Calculated properties

Pt3Sn4 [C2/m] / r2SCAN+SOC (remark: doubtful: it includes the strain energy of another functional's geometry) / E_f: -0.44 eV atom⁻¹
BaCa2O3 [Immm] / HSE06 / E_f: -2.78 eV atom⁻¹
Pt3S2O2Te2 [Cm] / PBEsol / E_f: -0.32 eV atom⁻¹
TiRu [Cmmm] / BLYP (remark: doubtful: it includes the strain energy of another functional's geometry) / E_f: -0.39 eV atom⁻¹; vs experimental value: TiRu (Pm-3m): formation enthalpy -154 kJ/mol (by calorimetry)
Y2Ga2Se [R-3m] / PBEsol / E_f: -1.23 eV atom⁻¹
Mn2CdGe [I4mm] / r2SCAN+rVV10 (remark: doubtful: the cells may be in different spin or electronic states, so their differences needn't come from the stated change) / E_f: 0.31 eV atom⁻¹
CaCuRuSi2 [I-4m2] / MACE-MPA-0 (machine-learned potential) / E_f: -0.52 eV atom⁻¹
ordered CdSn0.5Si0.5Sb2 [I-42m] / r²SCAN / E_f: 0.00 eV atom⁻¹